- Ti6In2O (C2/m, monoclinic): r2SCAN meta-GGA volumetric mass density 6.03 g/cm³, decomposition energy (negative if stable) -27 meV/atom, cohesive energy of the solid 4.81 eV per atom, DOS at the Fermi level 0.47 per eV per atom
- Ca2CuO3 (Immm, orthorhombic), gap: HSE06: an index that was given by hand (remark: with an index that was given by hand) mask-induced best-focus difference between two pitches 16.5 nm, thickness giving an optical density (OD) of 3 at a wavelength of 193 nm 181 nm, dense-line contrast of the mask 99.9 %, Re(ñ) of the film at 193 nm 2.00, k (film, λ = 193 nm) 0.58
- tetragonal Cu2S: strained cells' levels (r2SCAN, without spin-orbit coupling) electron DP constant 5.9 eV
- Heusler Co2MnSb (Fm-3m): r2SCAN+DMFT at 600 K with no U on the anions and a fixed double counting DMFT luminous transmittance of a 10 nm thick metallic film 28 %, band gap in the paramagnetic state (DMFT optics) 0.0 eV, DMFT optical conductivity integrated up to 0.5 eV, normalized to the band-structure value 47 %, α_DMFT(λ = 5000 nm) 23.0 per μm, reflectance at a wavelength of 5000 nm from dynamical mean-field theory 81 %, DMFT solar absorptance of a flat surface 43.4 %
- Li3FeAl2O6 (C2/m): HSE06 hybrid DFT double refraction at 193 nm calculated from HSE06 hybrid-functional bands 0.233, real part of the complex refractive index at 193 nm from HSE06 bands 2.10
- Er2Mg2Ru (I4/mmm, tetragonal): phonons alone in r2SCAN, at 300 K r2SCAN electron mean free path at 300 K, including any spin-orbit correction 14.5 nm, r2SCAN electron-phonon resistivity at 300 K, SOC-corrected where applicable 11.46 μΩ-cm
- ScPt2Si (Cmcm, orthorhombic): optB86b-vdW total magnetic moment per atom 0.0 μ_B/atom
- B2 NiAl: G₀W₀@r2SCAN τe at 2 eV (G₀W₀) 9.0 fs, single-shot GW inelastic MFP of excited electrons at 2 eV 6.6 nm, single-shot GW inelastic MFP of excited electrons at 5 eV 3.4 nm, G0W0 hole lifetime at 2 eV 5.2 fs, G0W0 hole inelastic mean free path at 2 eV 0.95 nm
- Hf3ZrN2 (C2/m): r2SCAN meta-GGA volumetric mass density 11.52 g/cm³, decomposition energy (negative if stable) 9 meV/atom, cohesive energy of the solid 7.08 eV per atom, DOS at the Fermi level 0.73 per eV per atom
- MgSi23 (Pm-3n, cubic), temperature: 1200: PET-MAD, by classical dynamics mean CLTE, 300 K to 1200 K (MD, universal potential) 6.5 ppm/K
- Na4Cu3GaO8 (C2/m, monoclinic): r2SCAN+U cell volume per atom 11 Å³/atom
- SrGa2O4 (P63, hexagonal): r2SCAN meta-GGA enthalpy of formation -2.4 eV per atom
- TlWSbO6 (Ima2, orthorhombic): r2SCAN meta-GGA maximum directional lattice thermal conductivity at 300 K from the Boltzmann transport equation with r2SCAN 2.02 W/mK
- YRh3B2 (P6/mmm, hexagonal): r2SCAN meta-GGA cell volume per atom 13 Å³/atom
- CIF3 (Cmce, orthorhombic), (001) facet: r2SCAN+rVV10 ionisation energy 6.9 eV
- C15 CaRh2: DFT (PBEsol) enthalpy of formation -0.4 eV per atom
- β-InSe: HSE06 hybrid DFT calculated minimum direct band gap 0.87 eV; vs expt.: band gap = 1.34 eV (12 K, photoluminescence)
- Mg5(AsO4)3F (P63/m, hexagonal): r2SCAN, without spin-orbit coupling, over all directions electron effective mass m* 0.44 mₑ
- GaAl4Sb5 (R3m), temperature: 300: Boltzmann equation in r2SCAN lattice thermal conductivity (κxx + κyy + κzz)/3 at 300 K (r2SCAN, BTE) 38.18 W/mK, lattice thermal conductivity along the least conductive direction at 300 K (r2SCAN) 28.82 W/mK, r2SCAN Boltzmann-transport lattice thermal conductivity anisotropy (highest/lowest direction) at 300 K 1.49, average phonon linewidth-to-frequency ratio at 300 K from the Boltzmann transport equation with r2SCAN 0.27 %, r2SCAN BTE coherent share of κ_lat at 300 K 0.25 %
- B2 ScAg (Pm-3m, cubic): r2SCAN meta-GGA cell volume per atom 20 Å³/atom; vs expt.: volume = 19.86 Å³/atom (diffraction)
- Ga2GeS (I-42d, tetragonal): r2SCAN meta-GGA volumetric mass density 4.59 g/cm³, decomposition energy (negative if stable) 11 meV/atom, cohesive energy of the solid 3.51 eV per atom
- NiGaW2O8 (Pc, monoclinic): r2SCAN+U (remark: without scattering by spins) a-axis lattice thermal conductivity κ_lat at 300 K (r2SCAN+U, phonon BTE) 7.80 W/mK, lattice thermal conductivity along the b axis at 300 K (BTE, r2SCAN+U) 5.10 W/mK, c-axis lattice thermal conductivity at 300 K from the Boltzmann transport equation with r2SCAN+U 5.85 W/mK, lattice thermal conductivity along the most conductive direction at 300 K (BTE, r2SCAN+U) 7.80 W/mK, directionally averaged isotopically pure lattice thermal conductivity κ_lat at 300 K from the Boltzmann transport equation with r²SCAN+U 6.11 W/mK
- Au2Cd3In (P3m1, trigonal): r2SCAN meta-GGA rms group velocity of electrons at the Fermi energy 13.11 10⁵ m/s, intraband plasma frequency for a-axis polarisation 8.33 eV, ωp,b 8.33 eV, c-axis plasma energy ħω_p 7.03 eV
- TaNb2Mo2 (Cmcm, orthorhombic): Meep, on r2SCAN dense-line contrast of the mask 90.7 %, mask-induced best-focus difference between two pitches 13.6 nm
- mcbirneyite (Cu3V2O8): HSE06 hybrid DFT HSE06 BTE mean free path Λ50 at 50% thermal conductivity accumulation at 300 K 25.5 nm, HSE06-BTE ratio of four-phonon to total scattering for heat-conducting modes at T = 300 K 10.2 %
- Mg3MoO6 (R3, rhombohedral): r2SCAN meta-GGA BTE-calculated LTC along the a axis at 300 K using r2SCAN 6.74 W/mK, r2SCAN lattice thermal conductivity κL in the b direction at 300 K from the phonon Boltzmann equation 6.74 W/mK, r2SCAN BTE lattice thermal conductivity along c at 300 K 6.15 W/mK, phonon mean free path at 50% cumulative lattice thermal conductivity at 300 K (BTE, r2SCAN) 37.2 nm, isotope-pure κph at T = 300 K, averaged over directions (BTE, r2SCAN) 6.64 W/mK, four-phonon scattering fraction for heat-carrying modes at 300 K from the Boltzmann transport equation with r2SCAN 4.3 %
- Ag2ZnSiO4 (Pc, monoclinic): perturbation theory (r2SCAN) high-frequency dielectric constant ε∞ used in the AMSET calculation 4.0
- SrTa4O10 (P1, triclinic): HSE06 hybrid DFT calculated minimum direct band gap 1.05 eV
- rock salt YTe (Fm-3m, cubic): r2SCAN+rVV10 enthalpy of formation -1.5 eV per atom
- NiAs-type TiS: DFT-LDA B0 166 GPa
- Cs2Te3 (Cmc21, orthorhombic): DD-RSH-CAM with spin-orbit coupling calculated DD-RSH-CAM minimum direct gap minus fundamental gap 0.00 eV
- Ti2FeSi2 (C2/m, monoclinic): r2SCAN+rVV10 total magnetic moment per atom 0.0 μ_B/atom